Volume: theory against experiment

InP3O9 (Cc). Calculations give 13.92 Å³/atom with DFT (PBE), 12.78 Å³/atom with DFT (LDA) and 13.31 Å³/atom with DFT (r2SCAN). Measurements give 13.12 Å³/atom (diffraction).

TbNi(SO4)(OH)3 (Pnma). Calculations give 10.03 Å³/atom with r2SCAN+U. In the lab it is 10.14 Å³/atom (223 K, diffraction).

C5H3Br2HgI2N (C2/c). Calculations give 19.89 Å³/atom with r2SCAN+rVV10. Experiment gives 20.76 Å³/atom (293 K, diffraction).

CsCl-type PuRu (Pm-3m). Calculations give 19.38 Å³/atom with DFT (PBE) and 19.6 Å³/atom with DFT (r2SCAN). Measurements give 19.03 Å³/atom (diffraction).

Nb2SeF14 (P21/c). Calculations give 15.4 Å³/atom with r2SCAN+rVV10. In the lab it is 16.63 Å³/atom (diffraction).

Cs2Zn4V4O15 (C2/c). Calculations give 17.31 Å³/atom with DFT (r2SCAN). Measurements give 17.19 Å³/atom (273 K, diffraction).

LaFeGe3 (I4mm). Calculations give 17.82 Å³/atom with DFT (LDA), 19.23 Å³/atom with DFT (r2SCAN) and 18.28 Å³/atom with DFT (PBEsol). In the lab it is 19.01 Å³/atom (295 K, diffraction).

Cs2(UO2)2(SO4)3 (P-421m). Calculations give 16.71 Å³/atom with DFT (r2SCAN). Experiment gives 16.30 Å³/atom (150 K, diffraction).

CdCl2-type NiBr2. Calculations give 24.71 Å³/atom with DFT (r2SCAN) and 25.37 Å³/atom with r2SCAN+rVV10. Measurements give 24.21 Å³/atom (diffraction).

Ti2Cd (I4/mmm). Calculations give 17.61 Å³/atom with DFT (PBEsol), 18.17 Å³/atom with DFT (r2SCAN) and 18.24 Å³/atom with hybrid DFT (HSE06). Experiment gives 18.36 Å³/atom (diffraction).

NH4Br (P-43m). Calculations give 10.75 Å³/atom with DFT (r2SCAN), 10.34 Å³/atom with DFT (PBEsol) and 10.55 Å³/atom with r2SCAN+rVV10. Measurements give 10.67 Å³/atom (diffraction).

Fe2CuGe2 (Pmma). Calculations give 13.51 Å³/atom with DFT (r2SCAN) and 13.38 Å³/atom with DFT (PBE). Measurements give 13.39 Å³/atom (diffraction).

C3H6AgClN4 (Pnma). Calculations give 10.7 Å³/atom with r2SCAN+rVV10. In the lab it is 11.16 Å³/atom (100 K, diffraction).

YbCuSi (P63/mmc). Calculations give 18.69 Å³/atom with DFT (r2SCAN). Measurements give 17.60 Å³/atom (diffraction).

C6H7ClN2O2 (P-1). Calculations give 9.83 Å³/atom with r2SCAN+rVV10. Measurements give 10.64 Å³/atom (293 K, diffraction).

C2H6NaO3PSe (P21/c). Calculations give 11.2 Å³/atom with r2SCAN+rVV10. Experiment gives 12.17 Å³/atom (233 K, diffraction).